| Compound | Space group | System | Method | Remark | Result | experiment |
|---|---|---|---|---|---|---|
| triclinic Cu2ZnSiTeSe3(101) surface | P1 | - | r²SCAN | - | surface energy σ 0.4 J m-2 | - |
| ilmenite NaBiO3 | R-3 | - | r²SCAN+U | - | net magnetization 0.0 Bohr magnetons per atom | - |
| tetragonal NH4Cu4(PO3F)4Cl | P4/nmm | - | r²SCAN, with a whole hole | - | X-ray absorption cross section at the first maximum of the oxygen K edge in the full-core-hole approximation 0.162 Mb; position of the first O K-edge XANES peak (full core hole) 530.78 eV; first inflection point of the O K-edge with a full core hole 530.4 eV; O K-edge XAS energy at maximum intensity, E_max (FCH) 537.6 eV | - |
| trigonal CaZn4O5 | P3m1 | - | r²SCAN | - | r2SCAN high-frequency relative permittivity 4.11 | - |
| orthorhombic AgMoO2(AsO4) | P2_12_12_1 | (010)-oriented surface | r²SCAN | - | surface energy σ 0.3 J m-2 | - |
| anti-CdI2-type Ti2O | P-3m1 | (01-11) surface | r²SCAN | - | surface energy σ 1.8 J m-2 | - |
| tetragonal Tl4Mg3F10 | I4/mmm | - | HSE06+D3 | - | computed lowest direct bandgap 4.60 eV; crystal density 7.23 g/cm³; formation energy with respect to competing phases 0 meV atom⁻¹ | - |
| 4H-CdTe | - | - | r²SCAN, static, by perturbation theory | - | static-limit second-order nonlinear coefficient d for identical polarisations at the optimum orientation 78.95 pm/V; powder d_eff in the static limit 41.20 pm/V | - |
| orthorhombic Hg2ZnS3 | Cmc2_1 | - | ensemble Monte Carlo (on r²SCAN's valleys corrected by HSE06) | - | average electron velocity over the first 50 nm at 100 kV/cm 3.37 10⁷ cm/s; electron drift velocity under an applied field of 100 kV/cm 1.14 10⁷ cm/s | - |
| monoclinic MgCd2Se3 | Cc | - | a fit to the RPA's screening (on r²SCAN's bands) | - | range-separation parameter μ 1.16 Å⁻¹ | - |
| cubic Li2CuSb | F-43m | - | HSE | - | computed bandgap energy 0.9 eV | - |
| Bi3O2S3 | I4/mmm | - | G0W0 with spin-orbit coupling | - | computed bandgap energy 0.6 eV | - |
| CrB-type YCo | Cmcm | - | r²SCAN | - | rigidity modulus 31 GPa; Young's modulus E 81 GPa | - |
| CaRh6B4 | P6/mmm | - | r²SCAN | - | rigidity modulus 93.7 GPa; Young's modulus E 243 GPa | - |
| orthorhombic Mg2CdZnS4 | Pmn2_1 | - | r²SCAN | - | rigidity modulus 22 GPa; Young's modulus E 60 GPa | - |
| GaSbO4 | P21/c | - | DD-r²SCANH with spin-orbit coupling | - | computed bandgap energy 4.2 eV | - |
| hexagonal BiTa7O19 | P-6c2 | - | r²SCAN | - | crystal density 8.78 g/cm³; formation energy with respect to competing phases -10 meV atom⁻¹; energy of cohesion 7.10 eV/atom | - |
| rhombohedral Cs2AgCd | R3m | - | vdW-DF3-opt2 | - | crystal density 3.95 g/cm³; formation energy with respect to competing phases 5 meV atom⁻¹; electronic density of states at the Fermi level N(EF) 0.68 per eV per atom | - |
| SnP2S6 | R3 | - | TASK | - | computed bandgap energy 2.0 eV | band gap 2.3 eV (layered rhombohedral R3, single crystal, UV-Vis-NIR transmission) |
| In2TeSe4 | I4/m | - | Boltzmann equation in r²SCAN+rVV10 | - | ratio of coherence conductivity κc to total lattice thermal conductivity κL at room temperature (BTE with the r2SCAN functional) 2.38 %; max-to-min anisotropy ratio of the phonon thermal conductivity at room temperature from r²SCAN BTE calculations 1.34; r2SCAN BTE phonon thermal conductivity κph in the direction of poorest heat conduction at room temperature 2.94 W m-1 K-1; average phonon linewidth-to-frequency ratio at room temperature from the Boltzmann transport equation with r2SCAN 1.91 %; orientation-averaged phonon thermal conductivity at room temperature from r²SCAN Boltzmann transport calculations 3.27 W m-1 K-1; average lattice thermal conductivity at room temperature for a grain size of 50 nm (r2SCAN+rVV10) 1.7 W m-1 K-1 | - |
| β-ZrMo2O8 | - | - | r²SCAN+rVV10 | - | crystal density 4.82 g/cm³; formation energy with respect to competing phases -6 meV atom⁻¹; energy of cohesion 6.27 eV/atom | density 4.771 g/cm³ (monoclinic, powder, X-ray density, X-ray diffraction) |
| trigonal Li2ZrCl6 | P-31m | - | HSE | - | computed lowest direct bandgap 4.90 eV | - |
| trigonal Pb3Zn3WO6(PO4)2 | P321 | - | r²SCANh | - | computed lowest direct bandgap 4.43 eV; computed band gap with SOC 4.24 eV; crystal density 6.79 g/cm³; formation energy with respect to competing phases -4 meV atom⁻¹ | - |
| Pb(OH)Cl | Pnma | - | r²SCAN | - | splitting between the lowest and next conduction bands at the conduction band minimum 0.32 eV; minimum splitting between the top two valence bands near the VBM 0.04 eV; lowest hole effective mass in any crystal direction 1.08 mₑ; effective hole mass mh* along the direction of largest mass 2.51 mₑ; splitting between the spin-up and spin-down valence band maxima 0.00 eV; energy separation to the next band at the valence band maximum 0.36 eV | - |
| rhombohedral Sb4Te3 | R-3m | - | HSE06 with spin-orbit coupling | - | momentum-space separation Δk of the Weyl nodes nearest the Fermi energy from HSE06 0.00 Å⁻¹; log₁₀ of the HSE06 free-electron density n (cm⁻³) at room temperature 18.2 | - |
| tetragonal CuGa2AsS2 | I-4m2 | - | r²SCAN | - | computed bandgap energy 0.4 eV | - |
| orthorhombic Ag2O3 | Fdd2 | - | r²SCAN, of the electrons alone, at long wavelengths | - | birefringence magnitude 0.778; index of refraction 3.370 | - |
| cubic Ti2TcNi | Fm-3m | - | r²SCAN | - | crystal density 7.44 g/cm³; formation energy with respect to competing phases 17 meV atom⁻¹; energy of cohesion 5.57 eV/atom; electronic density of states at the Fermi level N(EF) 0.76 per eV per atom | - |
| cubic Sb2O3 | - | - | AMSET (on HSE06's bands) | - | μn (photodiode) 47.3 cm² V⁻¹ s⁻¹; μp in the photodiode 4.4 cm² V⁻¹ s⁻¹ | - |
| tetragonal CuZnAuSiTe4 | I-4 | - | r²SCAN+rVV10 | - | κL along the highest-κ direction at room temperature (r2SCAN, BTE) 1.17 W m-1 K-1 | - |
| orthorhombic Ba2PrGaSe5 | Cmc2_1 | - | HSE | without spin-orbit coupling | assured Nv*K* for holes (HSE06) 1.7; assured valence-band density of states effective mass at the HSE06 level 0.97 mₑ; HSE06 Fermi surface complexity factor for electrons 1.2; HSE06 electron effective mass along the lightest direction 0.15 mₑ; effective mass m* of electrons along the axis of largest mass from the HSE06 hybrid functional 0.78 mₑ; smallest HSE06-calculated vertical energy difference between the electron band and the next band near the CB edge 0.44 eV | - |
| trigonal Li2In2Sn | P-3m1 | - | r²SCAN+rVV10 | - | transport spin polarization (negative if minority spins dominate) 0.00 %; √⟨v_F²⟩ 10.52 10⁵ m/s; minimum plasma frequency over all directions 6.38 eV; resistivity × mean free path (ρλ) 12.7 10⁻¹⁶ Ω m²; minimum ρλ over the transport axes 12.3 10⁻¹⁶ Ω m²; ρλ along the worst axis 13.6 10⁻¹⁶ Ω m² | - |